Simulation summary

Ti4In2CO [P-3m1] / MACE-MPA-0 (machine-learned potential) / shear modulus (Hill average): 64.26 GPa / Young's modulus (Hill average): 166.8 GPa / elastic constant C11: 212.2 GPa / elastic constant C12: 90.10 GPa / elastic constant C13: 95.54 GPa / elastic constant C33: 254.0 GPa
K3S2O [P3] / PBE0@PBE / theoretical band gap: 3.5 eV
La2AuSn3Si3 [Amm2], at 1 GPa / MACE-MPA-0 (machine-learned potential) / volume: 24 Å³/atom
Co3NiSi8 [Cmmm], +1.6% biaxial strain in the (001) plane / PBE / density of states within about 0.4 eV of the Fermi level: 0.270 states/eV per atom
ZrTiSi2 [Pmmm], at 9 GPa / PBE / longest distance from Si to its first shell of neighbours: 2.865 Å / change in volume: -6.729 %
Al2NP [P3m1] / r2SCAN / volume: 15 Å³/atom
layered LiCoO2 [R-3m] / PBEsol / theoretical smallest direct gap: 1.014 eV
WC-type MoP / LDA / volume: 14 Å³/atom [experiment: volume 14.35 Å³/atom (diffraction)]
Au4GaAl7 [R3m] / PBEsol / density of states within about 0.4 eV of the Fermi level: 0.292 states/eV per atom
AlPb2NbO6 [Pmm2], on the lattice of ScPb2NbO6 / mBJ (remark: doubtful) / hole mass (harmonic mean over directions): 0.833 m_e
hcp Co [P63/mmc], -2% biaxial strain in the (0001) plane / MEAM (force field) / volume: 11 Å³/atom [experiment: unstrained Co (P63/mmc): volume 11.07 Å³/atom (diffraction)]
Al2GaP2As [P3m1], +2% uniaxial strain along [11-20] / GFN1-xTB (tight binding) / volume: 22 Å³/atom
Ta2S5 [I4/mmm] / WC / formation energy: -0.5 eV/atom
Mg5ZnO6 [Cmmm], at 5 GPa / PET-OMat-S (machine-learned potential) / volume: 9 Å³/atom
Pb2InVO6 [P4/mmm], at 4 GPa / PBE / theoretical band gap: 0.0 eV
In2AlAsSb2 [P3m1], -0.8% biaxial strain in the (0001) plane / PBEsol / volume: 30 Å³/atom